First-principles data

chromium(III) iodide (CrI3) (Pm-3m) by r²SCAN -> total magnetic moment per atom 0.75 Bohr magnetons per atom [observed: CrI3 (BiI3 type, R-3): saturation moment per atom = 0.775 μB]
BaNb2O6 (Pmma), +1.6% biaxial strain in the (010) plane, other dimensions held by r²SCAN -> strain energy 6.564 meV atom⁻¹, mean in-plane stress σ_∥ (positive = tensile) 4.962 GPa
Mn2 Pu1 (Fd-3m) by r²SCAN -> mean atomic volume 13.1 A^3/atom
fct CoPt, -2.25% biaxial strain in the (001) plane, other dimensions held by PBEsol+DMFT -> largest paramagnetic-state d-shell local moment at long times 1.020 Bohr magnetons, max. instantaneous d moment 1.704 Bohr magnetons, effective mass enhancement 2.304
K2Ag2TiS4 (C222), C222 order with 100% unlike pairs by r²SCAN0 -> calculated E_gap 3.36 eV
Ag3 Au1 In1 Ni1 (P-6m2) by PET-OMat-S (machine-learned potential) -> mean atomic volume 17.4 A^3/atom
O2 Rb1 Yb1 (R-3m) by r²SCAN -> electron effective mass 0.56 m_e
Cd3 V1 (Pm-3m), on the lattice of NbCd3 by LAK -> total magnetic moment per atom 0.80 Bohr magnetons per atom
Ba2 Cu2 F2 P1 Sb1 (P4mm), on the lattice of Ba2Cu2AsSbF2 by r²SCAN -> mean density of states in a window of roughly ±0.2 eV centred on E_F 0.339 states/eV per atom
Ir1 Pd1 Pt2 Si4 (Pm), -0.8% uniaxial strain along [001] by PBEsol -> unit cell dimension a 5.495 angstrom, length of lattice vector b 3.575 angstrom, cell length c 5.925 angstrom, ρ 11.43 g cm⁻³, average nearest-neighbour interatomic distance 2.408 angstrom, shortest center-to-vertex distance in the Ir coordination polyhedron 2.399 angstrom
nickel monoxide (NiO) (I4/m), on the lattice of SnO by vdW-DF2 -> mean density of states in a window of roughly ±0.2 eV centred on E_F 1.227 states/eV per atom, near-E_F spin polarization -26.41 %, maximum spin magnetic moment on a single atom 1.084 Bohr magnetons [observed: unstrained NiO (Fm-3m): ordered moment = 2 μB (for Ni, bulk)]
Ba3 Cu2 O5 S2 Sc2 (I4/mmm), +1% biaxial strain in the (110) plane by vdW-DF3-opt2 -> calculated E_gap 1.68 eV [observed: unstrained Ba3 Cu2 O5 S2 Sc2 (I4/mmm): band gap = 3.27 eV (powder, diffuse reflectance)]
PbSn2MgTe4 (Pmm2) by mBEEF (remark: doubtful: it includes the strain energy of another functional's geometry) -> formation energy -0.41 eV atom⁻¹
Cd3 Pb2 Se1 Te4 (Cm) by M06-SX -> calculated E_gap 1.72 eV
cobalt trichloride (CoCl3) (R-3) by DD-RSH-CAM -> calculated direct band gap 4.480 eV, 50th-percentile optical transition energy 8.448 eV
Ga1 In3 Se4 (P3m1), -2.4% uniaxial strain along [11-20] by GLLB-SC -> electron effective mass 0.13 m_e
BaYCu2Pb2 (P-3m1) by HSE06 (remark: doubtful: it includes the strain energy of another functional's geometry) -> formation energy -0.50 eV atom⁻¹
CsRbNbCl4Br2 (I-4m2) by PBEsol+DMFT -> calculated E_gap 0.00 eV
C14H10Br4FeS9 (P-1), at 2 GPa by PET-OMat-S+D3(BJ) (machine-learned potential) (remark: without LO-TO splitting) -> highest-frequency Γ mode without LO–TO splitting 3083 cm-1
MgLi2SiS4 (I-42m) by DD-r²SCANH -> calculated direct band gap 5.349 eV
Cs1 H3 Sr1 (Pm-3m) by SevenNet-0 (machine-learned potential) -> VRH shear modulus G 13.73 GPa, modulus of elasticity (Hill average) 33.86 GPa, stiffness matrix element C11 49.01 GPa, stiffness matrix element C12 7.19 GPa, stiffness matrix element C44 10.30 GPa, isotropic Poisson ratio (VRH) 0.233
ScTiPd6 (P4/mmm), +2% biaxial strain in the (001) plane by PET-OMat-S (machine-learned potential) -> mean atomic volume 15.8 A^3/atom
Co1 Ga5 U1 (P4/mmm) by LDA -> mean density of states in a window of roughly ±0.2 eV centred on E_F 0.622 states/eV per atom
silicon(IV) sulfide (SiS2) (I4/mcm) by TASK -> harmonic average of the effective mass of holes over crystal directions 2.105 m_e
Ba1 Fe1 O6 Sr1 Y1 (F-43m) by MACE-MPA-0 (machine-learned potential) -> lowest zone-center optical phonon frequency (negative if imaginary) -90.39 cm-1
tricobalt nitride (Co3N) (P6_322), spins ferromagnetic by RPA@PBEsol (remark: doubtful: it includes the strain energy of another functional's geometry) -> formation energy 0.20 eV atom⁻¹
CaSe2 (C2/c) by PBEsol -> formation energy -1.28 eV atom⁻¹
Cd2Mn2SSe3 (P1), +1.2% uniaxial strain along [001] by PBEsol+DMFT -> largest paramagnetic-state d-shell local moment at long times 4.820 Bohr magnetons, max. instantaneous d moment 4.839 Bohr magnetons
Al3 Cu2 Rh1 (P4/mmm) by r²SCAN+rVV10 (remark: doubtful: it includes the strain energy of another functional's geometry) -> formation energy -0.53 eV atom⁻¹
L12 TiCo3 (Pm-3m), -3% biaxial strain in the (110) plane by MEAM (force field) -> mean atomic volume 11.3 A^3/atom [observed: unstrained TiCo3 (Pm-3m): volume = 11.80 Å³/atom (diffraction)]
Ba3RhC3N3 (P63/m), +0.8% uniaxial strain along [11-20] by PBEsol -> electron effective mass 0.74 m_e
Cu1 Fe2 In1 S4 (I-42m), +0.75% biaxial strain in the (001) plane by PBEsol -> mean density of states in a window of roughly ±0.2 eV centred on E_F 0.847 states/eV per atom, maximum spin magnetic moment on a single atom 2.701 Bohr magnetons, strain energy 0.295 meV atom⁻¹, mean in-plane stress σ_∥ (positive = tensile) 0.493 GPa